Calculated properties

Formula; Symmetry; System; Functional; Remark; Result; measured
VSeS; P-6m2; lattice fixed to that of WSeS; PBE+D3(BJ); without LO-TO splitting; highest phonon wavenumber at q = 0 (without LO–TO splitting) 410 1/cm; -
GdCu3P3; P63/mmc; -; PBE+U; -; "cell length a 3.957 Å; c-axis length 18.03 Å"; -
RuNiCl6; -; sheet, -1% biaxial strain in its plane; LDA; -; IP 6.22 eV; -
Ni2MnGa; Fm-3m; -; r2SCAN; -; magnetic moment per atom 1.16 μB per atom; saturation moment per atom = 1.05 μB
ordered PtTe0.5Se1.5; P2/m; +2% equibiaxial strain in (001); r2SCAN+D3(BJ); -; "total energy per atom referenced to zero strain 8.831 meV/atom; average in-plane stress (tensile positive) 3.305 GPa"; -
ordered W0.5Mo0.5Al5; P312; -1% uniaxial strain parallel to [1-100]; EAM (force field); -; volume 16.9 A^3/atom; -
wurtzite boron phosphide; -; external pressure of 10 GPa; r2SCAN; -; volume 11.1 A^3/atom; BP (F-43m) at ambient pressure: volume = 11.68 Å³/atom (diffraction)
ordered Ge0.5Si0.5O2; Cmmm; +1.5% strain along the [100] axis, no transverse cell relaxation; PBEsol; -; "average nearest-neighbour interatomic distance 1.820 Å; minimum distance from Si to its nearest neighbors 1.797 Å; d_max from Si to its first coordination shell 1.830 Å"; -
ordered GeS0.5Se0.5; -; nanosheet; PBEsol; -; computed energy band gap 1.03 eV; -
Cu5NiSn2; Amm2; -1% equibiaxial strain in (010); LDA; doubtful; total energy per atom referenced to zero strain 1.410 meV/atom; -
hexagonal close-packed ruthenium metal; -; -1% equibiaxial strain in (0001); LDA; -; "electronic density of states near the Fermi level (within about 0.2 eV) 0.780 states/eV per atom; average electron speed at the Fermi level 6.725 10⁵ m/s; total energy per atom referenced to zero strain 6.550 meV/atom; average in-plane stress (tensile positive) -8.120 GPa"; -
TaVS5; Pmm2; [100]–[010] shear strain: +2.25%; r2SCAN+D3(BJ)-ATM; -; electronic density of states near the Fermi level (within about 0.2 eV) 0.221 states/eV per atom; -
HfPtS4; P2/m; -1.5% uniaxial strain parallel to [100]; optB88-vdW; -; electron effective mass m* 0.41 m0; -
In5Sn; C2/m; -0.75% biaxial strain in the (010) plane; PET-OMat-S (machine-learned potential); doubtful: it relaxed to a cell whose proportions differ from the given one's by over 8%; volume 27.6 A^3/atom; -
HfVN2; P4/mmm; -; r2SCAN; doubtful; formation enthalpy -1.65 eV atom⁻¹; -
magnesium germanium nitride (MgGeN2); R3m; -; MACE-MPA-0+D3(BJ) (machine-learned potential); -; volume 12.2 A^3/atom; -
Hf3TiNb2N6; P-3m1; +0.75% biaxial strain in the (0001) plane; PBEsol; -; volume 10.8 A^3/atom; -
Sn2SiGe3; Cm; +1% uniaxial strain along [010]; GFN1-xTB (tight binding); -; volume 26.4 A^3/atom; -
CuV2S4; Fd-3m; at 1.5 GPa; PBEsol; -; "electronic density of states near the Fermi level (within about 0.4 eV) 0.824 states/eV per atom; spin polarization near EF 59.66 %; maximum local spin moment 1.241 Bohr magnetons"; -
IrRuCl6; -; nanosheet, -1% uniaxial strain along the shortest lattice vector; PW91; -; "electronic density of states near the Fermi level (within about 0.2 eV) 0.851 states/eV per atom; spin polarization near EF -92.98 %; maximum local spin moment 0.682 Bohr magnetons"; -
Fe3CoPt3Ni5; Pmmm; -; LDA; -; "electronic density of states near the Fermi level (within about 0.4 eV) 0.959 states/eV per atom; spin polarization near EF -48.23 %; maximum local spin moment 2.877 Bohr magnetons"; -
NbW2Si6; C222; -; PBE; -; volume 13.9 A^3/atom; -
Bi2Br3I3; -; sheet, +2.4% uniaxial strain in its plane, at right angles to a shortest lattice vector; r2SCAN; doubtful; IP 7.06 eV; -
GaAlNSb; P3m1; -; HSE06; -; computed energy band gap 0.00 eV; -
ZrTi3Si2Ge2; Pm; -1.5% biaxial strain in the (001) plane, other dimensions held; r2SCAN; -; "average nearest-neighbour interatomic distance 2.508 Å; minimum distance from Ge to its nearest neighbors 2.433 Å; d_max from Ge to its first coordination shell 2.845 Å"; -
Cd2Mg3S3Se2; R3m; -; MACE-MPA-0 (machine-learned potential); without LO-TO splitting; highest phonon wavenumber at q = 0 (without LO–TO splitting) 356 1/cm; -
LuGa2AlO6; Cm; -; PBE; -; "minimum distance from O to its nearest neighbors 1.766 Å; d_max from O to its first coordination shell 2.238 Å"; -
Cs2SiCl2F4; I4/mmm; +1% equibiaxial strain in (110); vdW-DF-C09; -; volume 20.6 A^3/atom; -
Hf2NO; R-3m; -; LDA; -; "electronic density of states near the Fermi level (within about 0.2 eV) 0.360 states/eV per atom; average electron speed at the Fermi level 7.655 10⁵ m/s"; -
IrPt3Ni4Si8; Pm; +0.8% uniaxial strain parallel to [100]; SevenNet-0 (machine-learned potential); -; volume 13.8 A^3/atom; -
Sn6CO; P312; -; PBEsol; -; "ρ_calc 7.223 g cm⁻³; average nearest-neighbour interatomic distance 2.426 Å; cell length a 5.946 Å; c-axis length 5.559 Å; avg. NN distance at the Sn site (2 neighbors) 2.444 Å"; -
MoTiN2; P4/mmm; -; MACE-MPA-0 (machine-learned potential); -; K0 280 GPa; -